* cubic Ag₃S₄TlZr (P4̄3m), lattice parameters set to Ag₃TlTiS₄ values: BEEF-vdW theoretical electronic band gap 2.08 eV
* triclinic C₆H₁₀Cl₄N₄Pd (P1̄), at 1.5 GPa: r²SCAN+D3(BJ) theoretical electronic band gap 2.09 eV
* trigonal Al₂C₂TaTi₃ (P3̄m1): vdW-DF2 theoretical electronic band gap 0.00 eV
* monoclinic Ge₄Se₃Te (Pm), uniaxial strain ε = +1.6% along [010]: GW (G₀W₀@r²SCAN) theoretical electronic band gap 1.03 eV
* RhCo (Pm-3m): WC theoretical electronic band gap 0.00 eV
* UNi4Al (F-43m), +3% biaxial strain in the (001) plane: HSE06 theoretical electronic band gap 0.00 eV
* hexagonal As₂Ba₂CuLi (P6̄m2): HSE06 theoretical electronic band gap 1.09 eV
* rhombohedral CGaTa₂ (R3̄m): r2SCAN theoretical electronic band gap 0.00 eV
* cinnabar (mercury sulfide), +4.5% shear, axes [11̄00] and [112̄0]: PBEsol+D3(BJ) theoretical electronic band gap 1.54 eV; vs measured: unstrained HgS (hexagonal, P3121): band gap 2.0 eV (300 K)
* tetragonal BCCo₂In₂Rh₄ (I4/mmm): HSE06 theoretical electronic band gap 0.00 eV
* Rh2NiPtAl4 (Amm2), at 10 GPa: HSE06 theoretical electronic band gap 0.00 eV
* CsLiIn4Bi2 (P3m1): optPBE-vdW theoretical electronic band gap 0.00 eV
* triclinic AlCl₅H₂ (P1): RS-DDH theoretical electronic band gap 8.97 eV
* monoclinic Bi₂O₄Sr (C2/m), at 3 GPa: HSE06+D3(BJ) theoretical electronic band gap 3.50 eV
* hexagonal GeMo₃ (P6₃/mmc): r2SCAN theoretical electronic band gap 0.00 eV; vs measured: GeMo3 (Pm-3n): band gap 0 eV (a metal, no gap)
* triclinic C₁₁H₁₇NO₃ (P1): DD-r²SCANH theoretical electronic band gap 7.75 eV
* orthorhombic GePt₂Sn (Fdd2): optB88-vdW theoretical electronic band gap 0.00 eV
* orthorhombic AlAsGa₄Sb₄ (Imm2): PBEsol theoretical electronic band gap 0.19 eV
* MgHf3N4 (Pm-3m): rSCAN theoretical electronic band gap 0.00 eV
* monoclinic AgCo₃NbNi (Cm), Cm ordering, 42% unlike pairs: PBEsol theoretical electronic band gap 0.00 eV
* monoclinic HgS₂Te₃Zn₄ (Cm): HSE06 theoretical electronic band gap 1.52 eV
* orthorhombic C₂Cu₄GeSc₂Si (Amm2): HSE06 theoretical electronic band gap 0.00 eV
* KLi2LaCl6 (R3): HSE06 theoretical electronic band gap 6.69 eV
* In3AlNAs3 (P3m1), -1.2% biaxial strain in the (0001) plane: vdW-DF theoretical electronic band gap 0.00 eV